{"compound": "Al2BP3", "space_group": "Imm2", "method": "r²SCAN", "mean atomic volume [Å3/atom]": 17}
{"compound": "LiInS2", "space_group": "P-4m2", "method": "PBEsol", "bulk modulus K [GPa]": 42}
{"compound": "Al₂MgGeN₄", "space_group": "I4̄2m, tetragonal", "method": "DD-PBE0", "calculated bandgap [eV]": 5.1}
{"compound": "D019 Co₃W", "system": "(101̄0) plane strained biaxially by -3%", "method": "r²SCAN", "cell length c [Å]": 3.986, "density [g/cm³]": 13.70, "mean nearest-neighbor separation [Å]": 2.423, "shortest W–X distance (X in the first shell) [Å]": 2.452, "maximum distance from W to its first-shell neighbors [Å]": 2.556, "out-of-plane strain normal to (101̄0) [%]": 2.295, "experiment": "unstrained Co3W (P63/mmc): a = 5.12, c = 4.116 Å (quoted from experiment)"}
{"compound": "zinc-blende BeSe", "space_group": "F-43m", "method": "GW (G0W0@HSE06)", "calculated bandgap [eV]": 4.1, "experiment": "band gap = 4.2 eV"}
{"compound": "Ag₂BaSiSe₂Te₂", "space_group": "C2, monoclinic", "method": "r²SCAN", "remark": "without LO-TO splitting", "highest phonon wavenumber at q = 0 (without LO–TO splitting) [cm-1]": 411}
{"compound": "ordered SrGe₂Te₂.₅S₀.₅", "space_group": "C2/m, monoclinic", "method": "r²SCAN", "E_form [eV per atom]": -0.6}
{"compound": "ordered Ga₀.₇₅Al₀.₂₅P₀.₅Sb₀.₅", "space_group": "Cmm2, orthorhombic", "system": "under uniaxial strain of +1.5% in the [001] direction", "method": "HSE06", "calculated bandgap [eV]": 0.9}